Computed values

Compound; Space group; System; experiment; Theory; Remark; Result
Ge₂SiN₄; I-42d, No. 122; In_Ge, 1 in 8; -; DFT-r2SCAN; -; "computed max. energy gap near E_F 2.494 eV; computed HOMO-LUMO energy gap ΔE_HL 0.000 eV"
Si₂CGe; R3m, No. 160; (11-20) face, 3.5 Å film; -; revPBE; doubtful: it includes the strain energy of another functional's geometry; surface energy γ 0.69 J m-2
zinc-blende CdSe; -; (110) face, 11.0 Å film; CdSe (phase not stated): ionisation energy 6.62 eV (single crystal, (110) face, 1x1 surface); revPBE; -; ionization potential (IP) 5.60 eV
Ge₄SSe₃; Pm, No. 6; -; GeS0.25Se0.75 (alloy, Pnma): band gap 1.27 eV (nanostructure, diffuse reflectance); B3PW91; -; computed VBM–CBM gap 2.05 eV
Bi₂Sb₂Se₃Te₃; Cm, No. 8; Hᵢ⁰, 30-atom cell; -; DFT-PBE; -; computed HOMO-LUMO energy gap ΔE_HL 0.000 eV
In₅GaSe₆; -; sheet; -; DFT-PBE; -; ionization potential (IP) 5.70 eV
bcc Mo; -; (111) face, 4.5 Å film; -; DFT-r2SCAN; doubtful; near-Fermi-level density of states (DOS, window half-width ≈ 0.2 eV) 0.564 states/eV per atom
NaCl-type CsCl; -; -; CsCl (CsCl type, Pm-3m): band gap 8.3 eV (mostly low-temperature values); DFT-r2SCAN; -; computed minimum direct energy gap 5.494 eV
B2 RuAl; Pm-3m, No. 221; (110) face, 12.6 Å film; -; DFT-PBEsol; -; vacuum work function 4.80 eV
Al₂PAs; P-4m2, No. 115; Al_P⁰, 32-atom cell; -; DFT-PBE; -; "mean radial shift ⟨Δr⟩ of the defect's first neighbours (negative if inward) 0.143 Å; maximum host-atom displacement 0.232 Å"
Mg₄SnSi₃N₈; R3m, No. 160; -; -; DFT-r2SCAN; -; mixing energy relative to MgSnN₂ and MgSiN₂ in the R3m structure 17.32 meV atom⁻¹
IrCo₂Ni; P3m1, No. 156; -; -; PET-OMat-S (machine-learned potential); -; formation enthalpy 0.05 eV atom⁻¹
CdGeN₂; R3m, No. 160; (11-20) face, 10.0 Å film; -; DFT-PBE; doubtful: the gap is so narrow that the bands may be crossed or inverted; computed VBM–CBM gap 0.09 eV
cubic ZrC; -; Va_C⁰, 32-atom cell, Zr-rich; -; DFT-PBEsol; doubtful: it includes the strain energy of another functional's geometry; E_f -0.73 eV
PdP2; C2/c; (100) surface, 5.9 Å film; -; HSE06@PBE; doubtful: the step to a band edge, which was taken from another method's bands, may not hold here; computed minimum direct energy gap 0.570 eV
CoPt; -; (001) film, about 9 Å thick ({10-10} on the underlying hexagonal axes); -; DFT-PBE; -; magnetization M 1.21 μ_B/atom